DFT results

| Compound | Symmetry | System | measured | Method | Result |
|---|---|---|---|---|---|
| Sn₃Mg₂Pb₃S₈ | Cm | - | - | PET-OMAD-S (machine-learned potential) | volume 23 Å³/atom |
| Cu₇ScO₁₂ | Im-3 | +3% isotropic strain within the (110) plane | - | DFT (r2SCAN) | volume 10 Å³/atom |
| Al₅Rh₂Ta | I4/mmm | pressurized to 6 GPa | - | HISS+SOC | computed band gap 0.0 eV |
| BiSn₂LaO₆ | R-3 | +1% [11-20] uniaxial strain | - | optB88-vdW | mean electron mass 0.72 m_e |
| ZrSeS | P-4m2 | +0.5% [100] uniaxial strain | - | GFN1-xTB (tight binding) | volume 25 Å³/atom |
| NiTi₃S₆ | R-3 | +1.6% isotropic strain within the (0001) plane | unstrained NiTi3S6 (R-3): volume = 16.95 Å³/atom (diffraction) | PET-MAD-S 1.6 (machine-learned potential) | volume 17 Å³/atom |
| Li₃SbS₃ | R-3 | +1% isotropic strain within the (0001) plane | - | hybrid DFT (HSE06) | computed band gap 2.8 eV |
| LiCs₂SbCl₆ | Fm-3m | - | - | DFT (r2SCAN) | Poisson's ratio (Hill average) 0.272; longitudinal speed of sound in a polycrystal 3.420 km/s; transverse speed of sound in a polycrystal 1.914 km/s; elastic Debye temperature 206.3 K |
| Al₄NP₂Sb | Ima2 | - | - | DFT (r2SCAN) | volume 19 Å³/atom |
| Al₂CuIr₂MnZr₂ | Fmm2 | - | - | DFT (PBEsol) | density of states within about 0.4 eV of the Fermi level 0.547 states/eV per atom; energy relative to the P-4m2 order with 100% unlike pairs 50.23 meV/atom |
| MoSnPtS₆ | P3m1 | - | - | DFT (LDA) | density of states within about 0.2 eV of the Fermi level 0.188 states/eV per atom |
| Ni₄PdTi | F-43m | - | - | DFT (r2SCAN) | lattice constant a 6.595 Å; density 9.008 g/cm³; mean distance to the nearest neighbour 2.463 Å; shortest distance from Ti to its first shell of neighbours 2.735 Å; longest distance from Ti to its first shell of neighbours 2.856 Å |
| C₉H₅N | P-1 | pressurized to 2 GPa | - | r²SCAN+rVV10 | computed band gap 3.0 eV |
| Sc4PAsBi2 | P2/m | - | - | hybrid DFT (HSE06) | density of states within about 0.2 eV of the Fermi level 0.159 states/eV per atom |
| Ni₃Fe₄Pt | C2 | - | - | DFT (r2SCAN) | volume 12 Å³/atom |
| Sn₂Mn₃Se₂ | R-3m | magnetic ordering: ferromagnetic | - | DFT (PBEsol) | computed band gap 0.0 eV |